Calculated properties

Calculations on orthorhombic FeAs$_{2}$ (space group #58) (at 2 gigapascals) with DFT (r2SCAN) yield a length of lattice vector a of 5.233 Å, a unit-cell edge length b of 5.939 Å, a lattice constant c of 2.855 Å, a mass density of 7.698 g cm⁻³, an average nearest-neighbor distance of 2.347 Å and a minimum first-shell distance around Fe of 2.347 Å. Measurements on FeAs2 (Pnnm) find a = 5.268, b = 5.963, c = 2.901 Å (diffraction, on the paper's own axes). Measurements on FeAs2 (loellingite, Pnnm) at ambient pressure find a density of 7.4 g/cm³.

With PET-OMAD-S (machine-learned potential), we obtain for orthorhombic ordered In$_{0.75}$Al$_{0.25}$P$_{0.5}$As$_{0.5}$ (space group #38) (under uniaxial strain of +1% in the [001] direction) a mean atomic volume of 25.5 Å³ per atom.

Calculations on monoclinic TiNbRu$_{2}$ (space group #12) with GAM yield a mean atomic volume of 15.3 Å³ per atom.

With DFT-PBEsol, we obtain for rhombohedral HgGa$_{4}$As$_{4}$Se (space group #160) a lowest Γ-point phonon frequency excluding acoustic modes (imaginary reported as negative) of 23.37 cm-1.

Calculations on monoclinic W$_{10}$AgAu (space group #12) with DFT-PBEsol (remark: without LO-TO splitting) yield a highest Γ-point phonon frequency of 220 cm-1.

Calculations on orthorhombic Au$_{3}$In (space group #59) (at 3 gigapascals) with DFT (r2SCAN) (remark: doubtful: the k-mesh, or the interpolation on it, may be too coarse) yield a length of lattice vector a of 4.677 Å, a unit-cell edge length b of 5.960 Å, a lattice constant c of 5.165 Å, an average nearest-neighbor distance of 2.896 Å, a minimum first-shell distance around Au of 2.895 Å and a first-shell Au bond distance (max.) of 3.005 Å. Experimentally, Au3In (Pmmn) has a = 4.746, b = 5.864, c = 5.168 Å (X-ray diffraction, on the paper's own axes).

Calculations on trigonal AlPSiS (space group #156) with GAM yield a CBM effective mass of 0.57 m0.

Calculations on cubic ordered Ba$_{0.5}$Sr$_{0.5}$InO$_{3}$ (space group #225) with MACE-MPA-0 (machine-learned potential) yield a bulk modulus B$_{0}$ of 109 GPa.

With SevenNet-l3i5 (machine-learned potential), we obtain for monoclinic ordered Cs$_{0.2}$Rb$_{0.4}$K$_{0.4}$H (space group #12) a G$_{H}$ of 10.95 GPa, an E$_{Hill}$ of 27.33 GPa, a Voigt-Reuss-Hill Poisson ratio ν$_{VRH}$ of 0.248, a longitudinal wave velocity of the polycrystalline aggregate of 3.714 km s⁻¹, an aggregate shear-wave velocity V$_{S}$ of 2.149 km s⁻¹ and an elastic-constant Debye temperature T$_{D}$ of 236.4 K.

With r2SCAN+D3(BJ)-ATM, we obtain for trigonal ordered K$_{1.5}$Na$_{0.5}$Mo$_{0.5}$W$_{0.5}$O$_{4}$ (space group #156) (under uniaxial strain of +0.5% in the [11-20] direction) a mean atomic volume of 16.7 Å³ per atom.

With hybrid DFT (HSE06), we obtain for galena (PbS) (space group Fm-3m) (+1% uniaxial strain along [110], other dimensions held) (remark: without LO-TO splitting) a highest Γ-point phonon frequency of 32 cm-1. As measured, unstrained PbS (Fm-3m) has a highest zone-centre phonon of 65 cm⁻¹ (at 300 K).

Calculations on hexagonal Li$_{2}$Te (space group #194) with PET-OMAD-S (machine-learned potential) (remark: without LO-TO splitting) yield a highest Γ-point phonon frequency of 486 cm-1.

With r2SCAN+SOC, we obtain for tetragonal ordered GaP$_{0.4}$As$_{0.2}$Sb$_{0.4}$ (space group #119) a mean atomic volume of 24.0 Å³ per atom.

With MACE-MPA-0 (machine-learned potential), we obtain for MgZn8 (space group I4/mmm) a mean atomic volume of 15.6 Å³ per atom.

With r2SCAN+rVV10, we obtain for monoclinic PbSbO$_{2}$I (space group #11) a mean atomic volume of 23.9 Å³ per atom.

With hybrid DFT (HSE06), we obtain for monoclinic ordered Mg$_{0.5}$Cd$_{0.25}$Hg$_{0.25}$Te (space group #6) a maximum phonon frequency at Γ (simulation cell) of 265.5 cm-1 and a ΔH$_{mix}$ relative to MgCdTe$_{2}$ (Amm2) and MgHgTe$_{2}$ (Amm2) of 0.100 meV atom⁻¹.

With MACE-MPA-0 (machine-learned potential), we obtain for orthorhombic Rb$_{2}$GeClBr$_{3}$ (space group #71) a heat of formation of -1.47 eV per atom.

Calculations on Sn4CGe3 (space group P3m1) with hybrid DFT (HSE06) yield a calculated band-gap energy of 0.00 eV.

Calculations on trigonal Zr$_{4}$In$_{2}$BC (space group #164) with DFT-PBEsol yield a C$_{33}$ of 208.2 GPa, a C$_{44}$ of 63.39 GPa, a Voigt-Reuss-Hill Poisson ratio ν$_{VRH}$ of 0.240, a longitudinal wave velocity of the polycrystalline aggregate of 5.533 km s⁻¹, an aggregate shear-wave velocity V$_{S}$ of 3.237 km s⁻¹ and an elastic-constant Debye temperature T$_{D}$ of 403.8 K.

Calculations on PtNiO4 (space group C2/m) with rVV10 (remark: doubtful: the gap is so narrow that the bands may be inverted) yield a harmonic mean of the directional hole effective masses of 1.062 m0.

With DFT (r2SCAN), we obtain for RbKSeS (space group P3m1) a CBM effective mass of 0.41 m0.

Calculations on monoclinic Rb$_{2}$AuAgS$_{2}$ (space group #12) with optB88-vdW yield a mean atomic volume of 33.1 Å³ per atom.

With WC, we obtain for trigonal SrLaAu$_{2}$P$_{2}$ (space group #164) (at the lattice parameters of SrLaPt$_{2}$P$_{2}$) a D(E) averaged from about 0.2 eV below to about 0.2 eV above E$_{F}$ of 0.364 states/eV per atom.

Calculations on WSbO4 (space group Pnc2) with hybrid DFT (HSE06) yield a D(E) averaged from about 0.4 eV below to about 0.4 eV above E$_{F}$ of 0.236 states/eV per atom.